Calculated properties

OFR2 gives AgRu₇ (P4/mmm) (cell parameters taken from AgCu₇) a density of states N(E) averaged over approximately EF ± 0.2 eV of 0.835 states/eV per atom. r2SCAN-L predicts that ZrMo₂SiC₄ (P3m1) has a density of states N(E) averaged over approximately EF ± 0.2 eV of 0.340 states/eV per atom. r2SCAN+D3(BJ) gives Re₅S₆Se₄ (Cm) a computed band gap Eg of 0.00 eV. r2SCAN gives NaRb₂TlCl₆ (R3̄) a static dielectric constant of 9.4. DD-r2SCANH predicts that LiCl₃ (R3̄m) has a computed band gap Eg of 4.25 eV. HSE06 predicts that LiZnAs (lithium zinc arsenide) (Cmc2₁) has a computed band gap Eg of 1.27 eV. In the lab, LiZnAs (F-43m) shows a band gap of 1.51 eV (300 K, optical absorption edge). LDA (VWN) predicts that NbAl₅ (Cm) has a computed band gap Eg of 0.00 eV. PBEsol predicts that TiAgZnIn (P4mm) has a Debye temperature from elastic constants of 299.4 K. r2SCAN gives GaAl₄Sb₅ (I4̄) (remark: doubtful) an electron effective mass of 0.29 mₑ. DD-RSH-CAM predicts that Be₂SnGeP₄ (I4̄) (-1.5% (001) biaxial strain, out-of-plane dimension fixed) has a computed min. direct gap of 1.773 eV. PBEsol gives Ti₄VC₄ (I4/m) (cell parameters taken from Ti₄HfC₄) a density of states N(E) averaged over approximately EF ± 0.2 eV of 0.511 states/eV per atom. HSE06 gives HgMg3S2Te2 (R3m) a heat of formation of -1.03 eV/atom. HSE06 predicts that PbMgSnTe₃ (Imm2) has a computed band gap Eg of 0.36 eV. PET-OMAD-S (machine-learned potential) gives Zr₂InAl (Cmmm) a compression modulus of 101 GPa. HSE06 gives GeSi5N8 (F-43m) (at 2 GPa) a computed band gap Eg of 4.89 eV. r2SCAN predicts that β-LiAl (Fd-3m) (+2.25% biaxial strain in the (110) plane, other dimensions held) has a mean distance to the closest neighbouring atom of 2.764 Å, a minimum distance from Al to its nearest neighbors of 2.764 Å and a longest center-to-vertex distance in the Al coordination polyhedron of 2.811 Å.